DFT results

| Compound | Symmetry | System | expt. | Method | Remark | Result |
|---|---|---|---|---|---|---|
| Al3P2As | I-4m2 | - | - | optB88-vdW | doubtful | electron effective mass m* 0.34 mₑ |
| zircon-type LuPO4 | I41/amd | at 5 GPa | LuPO4 (I41/amd) at ambient pressure: optical gap = 8.6 eV (host exciton creation energy) | PBE0@PBE | - | calculated band gap E_g 9.0 eV |
| Mg2Cd2CaZnS6 | Cm | - | - | r2SCAN+D3(BJ)-ATM | doubtful | reciprocal of the direction-averaged inverse hole effective mass 0.806 mₑ |
| MoTaHfSi6 | P2, No. 3 | +2.4% (100) biaxial strain | - | PBEsol | - | longest Hf–X distance (X = first-shell neighbor) 2.869 Å; ε_⊥ (normal to the (100) plane) -0.981 % |
| Cs2O | R-3m, No. 166 | -3% (0001) biaxial strain | unstrained Cs2O (R-3m): volume = 33.10 Å³/atom (diffraction) | LDA | - | atomic volume 29 Å³ per atom |
| Pb4Sn2C3Ge3 | P3m1, No. 156 | - | - | r2SCAN | - | density of states N(E) averaged over approximately E_F ± 0.4 eV 0.294 states/eV per atom |
| ScBiO3 | R3m, No. 160 | P = 5 GPa | - | PBEsol | - | low-frequency dielectric constant 20 |
| Co3Mn3Ge2 | Amm2, No. 38 | - | - | vdW-DF-cx | - | density of states N(E) averaged over approximately E_F ± 0.2 eV 1.142 states/eV per atom; spin polarization near E_F -9.00 %; largest local spin magnetic moment μ_spin 1.854 Bohr magnetons |
| GeSi2N4 | Pm, No. 6 | +1.6% equibiaxial strain in (001), other strain components zero | - | GFN1-xTB (tight binding) | - | calculated band gap E_g 3.4 eV |
| Pb2CaLi | F-43m, No. 216 | - | - | PW91 | - | atomic volume 29 Å³ per atom |
| ordered Mg0.25Zn0.75Se | Pmm2, No. 25 | - | - | PBE | - | low-frequency dielectric constant 10 |
| InSc2YN4 | I-4m2, No. 119 | - | - | WC | - | electron effective mass m* 0.29 mₑ |
| ordered Cd0.5Zn0.5S | P3m1, No. 156 | -3.6% uniaxial deformation along [1-100] | - | PET-OMat-S (machine-learned potential) | - | atomic volume 23 Å³ per atom |
| HfMgO3 | Pnma, No. 62 | - | - | PBEsol | - | reciprocal of the direction-averaged inverse hole effective mass 0.805 mₑ |
| face-centered cubic Sr | - | - | a = 6.087 Å (293 K), density = 2.6 g/cm³ (α (fcc)) | PBEsol | - | unit-cell parameter a 5.925 Å; density ρ 2.798 g/cc; mean nearest-neighbor separation 4.190 Å |
| CuNi2Co2 | R3m, No. 160 | - | - | EAM (force field) | - | Hill-averaged shear modulus G_H 71.83 GPa; isotropic Young's modulus in the Voigt–Reuss–Hill (VRH) scheme 188.1 GPa; C11 288.6 GPa; C12 117.1 GPa; C13 91.34 GPa; C33 303.9 GPa |